intermetallic MgCuIn [F-43m] by PET-OMat-S (machine-learned potential) => K0 59 GPa
Co2AlSi2 (cobalt aluminum silicide) [P-3m1], +1% (0001) biaxial strain by GGA-PBEsol (remark: without LO-TO splitting) => ω_max(Γ) 442 1/cm
CsIBr2 [R-3m] by r²SCAN => calculated minimum vertical band gap 2.418 eV
intermetallic Hf2V3Pt [R-3m] by GGA-PBEsol => ρ(300 K) 43.9 uOhm cm
Li4Ta3NbO12 (lithium tantalum niobium oxide) [Im-3m] by HISS => calculated electronic band gap 4.30 eV [experiment: LiNb0.25Ta0.75O3 (alloy, R3c): band gap = 4.18 eV (diffuse reflectance)]
pyrite-type PdAs2 by GGA-PBEsol => K0 130 GPa
VIrGe [F-43m] by optB86b-vdW (remark: without LO-TO splitting) => ω_max(Γ) 230 1/cm
RbIrSe2 (rubidium iridium selenide) [R3m], lattice fixed to that of KIrSe2 by M11 => calculated electronic band gap 6.31 eV
HfAgZnIn [P4mm] by HISS => electronic density of states near the Fermi level (within about 0.2 eV) 0.348 states/eV per atom, avg. Fermi velocity vF 6.986 10⁵ m/s
LaTi2Si2C [P4/mmm], lattice fixed to that of LaV2Si2C by LAK => electronic density of states near the Fermi level (within about 0.2 eV) 0.355 states/eV per atom
Al5P2As2Bi [R3m], -1.5% biaxial strain in the (0001) plane by r²SCAN => softest optical mode frequency at q = 0 (negative if unstable) 37.07 1/cm
L12 TiCo3 [Pm-3m], +0.75% (001) biaxial strain by r²SCAN (remark: doubtful; without LO-TO splitting) => ω_max(Γ) 302 1/cm
intermetallic Fe2IrZn [P4/mmm] by LDA => calculated electronic band gap 0.00 eV
orthorhombic CuGeO3 [Pmma], -1% uniaxial strain along [010] by PBEsol+SOC (remark: not the ground state) => maximum site-projected spin moment 0.612 μB, maximum magnitude of the site-projected orbital moment 0.057 μB
KAuSe2 [P4/mbm], -3% biaxial strain in the (100) plane, other dimensions held by HISS => calculated minimum vertical band gap 2.389 eV, ΔE vs. the undeformed cell 13.17 meV/atom, mean in-plane stress (negative in compression) -2.643 GPa
intermetallic Nb3Rh [Pm-3n], uniaxially strained by +1% along [110] by optPBE-vdW => calculated electronic band gap 0.00 eV [experiment: unstrained Nb3Rh (Pm-3n): band gap = 0 eV (a metal, no gap)]